First-principles data

- ThTiBr8 (I-4): r2SCAN+rVV10 theoretical energy gap 1.7 eV
- Li₆BeO₄ (Fd3̄m): HSE theoretical energy gap 6.9 eV
- TlAsF₆ (thallium hexafluoroarsenate) (R3̄): HSE theoretical energy gap 6.0 eV
- Sb2Se2S (P21/m): GGA-PBEsol theoretical energy gap 0.3 eV; vs observed: Sb2Se2S (alloy, Pnma): band gap 1.25 eV (nanostructure, optical absorption)
- LaBiSb₂O₈ (C2): r2SCAN+rVV10 theoretical energy gap 3.6 eV
- Cs₃W₂Br₉ (P6₃/mmc): HSE theoretical energy gap 1.8 eV
- Na2AuIn (F-43m): r²SCAN theoretical energy gap 0.0 eV
- LiCaBi (Pnma): HSE06+D3 theoretical energy gap 0.8 eV
- AuSiP (R3m): HSE theoretical energy gap 1.4 eV
- In2Nb3Br9 (C2/m): HSE theoretical energy gap 1.3 eV
- Na3HS (Pm-3m): rev-vdW-DF2 theoretical energy gap 3.3 eV
- SiBr₂Cl₄ (P1): HSE theoretical energy gap 2.2 eV
- CaSc2O4 (Pnma): DD-r2SCANH theoretical energy gap 6.2 eV
- NaCu₂S₂ (R3̄m): r²SCAN theoretical energy gap 0.0 eV
- Sc₂PH₂ (P3̄m1): r²SCAN theoretical energy gap 0.0 eV
- Na₅LiO₂Se (P4/mmm): HSE theoretical energy gap 2.3 eV
- SrCa₃N₂Br₂ (Pm): HSE theoretical energy gap 3.3 eV
- RhSeCl (P6₃mc): HSE theoretical energy gap 2.2 eV; vs observed: band gap 1.4 eV (powder, 295 K, transmission EELS onset)
- BaZnAsH (P3m1): HSE theoretical energy gap 1.8 eV
- Ag3PS4 (I-42m): HSE06+D3 theoretical energy gap 2.3 eV; vs observed: Ag3PS4 (Pmn21): band gap 2.43 eV (powder, diffuse reflectance)
- ScBi₃ (R3̄m): r2SCAN+rVV10 theoretical energy gap 0.0 eV
- NaMg₂Se₂Cl (Cmc2₁): HSE theoretical energy gap 3.5 eV
- CsAsS₂O₈ (P1): DD-RSH-CAM with spin-orbit coupling theoretical energy gap 9.0 eV
- Ti₃PtN (I4/mcm): GGA-PBE theoretical energy gap 0.0 eV
- Li3LaO3 (P63/mmc): HSE theoretical energy gap 3.6 eV
- α-cesium molybdate: HSE theoretical energy gap 6.2 eV
- AuI₂Cl (I4/mcm), no spin: r2SCAN+rVV10 theoretical energy gap 0.5 eV
- Sr₃CoN₃ (P6₃/m): HSE theoretical energy gap 1.1 eV
- Te7O12F4 (P1): HSE theoretical energy gap 4.3 eV
- ScMoN₂ (P6₃/mmc): r²SCAN theoretical energy gap 0.0 eV
- AgBiSCl₂ (Cmcm): optB86b-vdW theoretical energy gap 1.1 eV
- K₂HgO₂ (I4/mmm): G0W0 with spin-orbit coupling theoretical energy gap 4.2 eV